Simulation summary

formula & symmetry & system & theory & remark & result & measured \\
\hline
Al$_{4}$CO$_{4}$ & Cmc2$_{1}$ & -1% (001) biaxial strain & LAK & - & total energy per atom referenced to zero strain 2.153 meV atom⁻¹; mean in-plane normal stress in the tension-positive convention -2.713 GPa & - \\
GaBN$_{2}$ & P-4m2 & ε_[110] = +1%, uniaxial & SCAN & doubtful: the result may have an error that comes from the set-up or the analysis & electron band mass 0.45 m_0 & - \\
CeYCu$_{4}$In$_{2}$ & P4/mmm & - & MACE-MPA-0 (machine-learned potential) & - & atomic volume 19.1 Å3/atom & - \\
LaNiRhSn2 & P4/nmm & -4.5% biaxial strain in the (001) plane, other dimensions held & MS1 & doubtful & mean density of states in a window of roughly ±0.2 eV centred on E$_{F}$ 0.422 states/eV per atom & - \\
LaBiO$_{2}$ & R-3m & - & MACE-MPA-0 (machine-learned potential) & - & lowest zone-center optical phonon frequency (negative if imaginary) 32.58 cm-1 & - \\
Hf$_{2}$PtSi$_{2}$ & C2/m & - & DFT (PBEsol) & - & lowest zone-center optical phonon frequency (negative if imaginary) 78.72 cm-1 & - \\
Co$_{2}$Ag$_{2}$Ru & I4mm & - & PBEsol+DMFT & - & calculated electronic band gap 0.00 eV & - \\
TaIrCo$_{6}$ & P4/mmm & - & DFT (r2SCAN) & doubtful & atomic volume 12.0 Å3/atom & - \\
Cr$_{5}$Cu & P4/mmm & - & DFT (PBEsol) & - & c$_{33}$ 300.5 GPa; c$_{44}$ 98.64 GPa; Poisson's ratio ν$_{H}$ in the Hill approximation 0.333; v$_{L}$ (polycrystal) 6.901 km/s; shear sound speed (polycrystalline) 3.455 km/s; θ$_{D}$^el 514.4 K & - \\
Mn$_{2}$B$_{2}$Ga & Cmmm & - & DFT-LDA & - & mean density of states in a window of roughly ±0.2 eV centred on E$_{F}$ 0.771 states/eV per atom; maximum local spin moment 0.000 Bohr magnetons & - \\
ZrTi$_{2}$W & P4/mmm & - & EAM (force field) & - & lowest zone-center optical phonon frequency (negative if imaginary) 131.4 cm-1 & - \\
Ca$_{2}$PdAu$_{3}$In$_{2}$ & P3m1 & -1% (0001) biaxial strain & DFT (r2SCAN) & - & a-axis length 4.646 Å; unit cell dimension c 9.231 Å; ρ$_{calc}$ 9.692 g cm⁻³; mean nearest-neighbour distance 2.859 Å; minimum first-shell distance around Pd 2.751 Å; largest Pd–ligand distance in the first coordination shell 3.099 Å & - \\
Li$_{3}$CuF$_{6}$ & R3 & - & hybrid DFT (HSE06) & - & maximum local spin moment 1.218 Bohr magnetons & - \\
ZnS & P6$_{3}$mc & - & DFT (r2SCAN) & - & a-axis length 3.810 Å; unit cell dimension c 49.77 Å; ρ$_{calc}$ 4.138 g cm⁻³; mean nearest-neighbour distance 2.333 Å; minimum first-shell distance around Zn 2.332 Å; largest Zn–ligand distance in the first coordination shell 2.338 Å & a = 3.82, c = 50.08 Å (16-layer polytype, diffraction); ZnS (α, P63mc): density 4.087 g/cm³ \\
Au$_{2}$CuSn & Fm-3m & - & PET-OMat-S (machine-learned potential) & without LO-TO splitting & maximum zone-center phonon frequency (no LO-TO splitting) 113 cm-1 & - \\
Ni$_{2}$AgAl$_{3}$ & P3m1 & - & MACE-MPA-0 (machine-learned potential) & - & bulk elastic modulus 103 GPa & - \\
VPd$_{6}$In & P4/mmm & - & DFT (r2SCAN) & - & atomic volume 15.2 Å3/atom & - \\
Co$_{2}$PtNi & Amm2 & -4.5% (100) biaxial strain & DFT (PBEsol) & - & maximum local spin moment 1.796 Bohr magnetons; total energy per atom referenced to zero strain 82.41 meV atom⁻¹ & - \\
wurtzite ZnTe & P63mc & -3% biaxial strain in the (11-20) plane & Stillinger-Weber (force field) & - & atomic volume 27.4 Å3/atom & unstrained ZnTe (P63mc): volume 27.59 Å³/atom (diffraction) \\
HfZrSeO$_{5}$ & Pm & ε_[010] = -0.5%, uniaxial & r²SCAN+D3(BJ) & - & total energy per atom referenced to zero strain 0.325 meV atom⁻¹; σ$_{uniaxial}$ (tensile > 0) -1.461 GPa & - \\
Sc3In3HfSe8 & R-3m & - & DFT (PBEsol) & - & a-axis length 7.619 Å; unit cell dimension c 22.55 Å; ρ$_{calc}$ 5.665 g cm⁻³; mean nearest-neighbour distance 2.765 Å & - \\
TlRhS$_{2}$ & R3m & - & PET-OMAD-S (machine-learned potential) & - & c$_{44}$ 18.51 GPa; Poisson's ratio ν$_{H}$ in the Hill approximation 0.342; v$_{L}$ (polycrystal) 3.574 km/s; shear sound speed (polycrystalline) 1.754 km/s; θ$_{D}$^el 217.2 K & - \\
Co$_{5}$Pd$_{2}$Ni$_{5}$ & C2/m & - & SOGGA & - & mean density of states in a window of roughly ±0.4 eV centred on E$_{F}$ 1.178 states/eV per atom; spin polarization near the Fermi level -68.12 %; maximum local spin moment 1.791 Bohr magnetons & - \\
Co$_{3}$Pt$_{2}$PdNi$_{6}$ & Pmm2 & - & SevenNet-l3i5 (machine-learned potential) & - & lowest zone-center optical phonon frequency (negative if imaginary) 70.42 cm-1 & - \\
CdTeO$_{4}$ & Pmn2$_{1}$ & - & DFT (PBEsol) & - & Voigt–Reuss–Hill shear modulus 18.78 GPa; Young's modulus E in the Hill approximation 49.61 GPa; Poisson's ratio ν$_{H}$ in the Hill approximation 0.321; v$_{L}$ (polycrystal) 3.524 km/s; shear sound speed (polycrystalline) 1.809 km/s & - \\
AgZn$_{2}$GaO$_{4}$ & Ama2 & - & DFT (PBEsol) & doubtful: it relaxed to a cell whose proportions differ from the given one's by over 8% & enthalpy of formation -1.28 eV atom⁻¹ & - \\
SmCuGe & P4/nmm & - & hybrid DFT (HSE06) & not the ground state & calculated electronic band gap 0.00 eV & - \\
rock-salt SnTe & Fm-3m & +0.5% uniaxial strain along [111] & M06-2X & - & calculated electronic band gap 2.20 eV & unstrained SnTe (Fm-3m): band gap 0.18 eV \\
InS & P6$_{3}$/mmc & - & HSE06+D3(BJ) & - & calculated electronic band gap 1.64 eV & InS (orthorhombic, Pnnm): band gap 2.07 eV (4.2 K) \\
Hg$_{2}$NCl & P6$_{3}$/mmc & - & DSH+SOC & - & calculated electronic band gap 3.42 eV & - \\
Cu$_{2}$In & Pnma & - & PET-OMat-S (machine-learned potential) & - & enthalpy of formation 0.06 eV atom⁻¹ & Cu2In (η, P63/mmc): formation enthalpy -24 kJ/mol \\
ordered Cd$_{0.5}$Zn$_{0.5}$Te & Pna2$_{1}$ & under uniaxial strain of -3.6% in the [001] direction, other dimensions fixed & DFT (PBEsol) & - & electron band mass 0.08 m_0 & - \\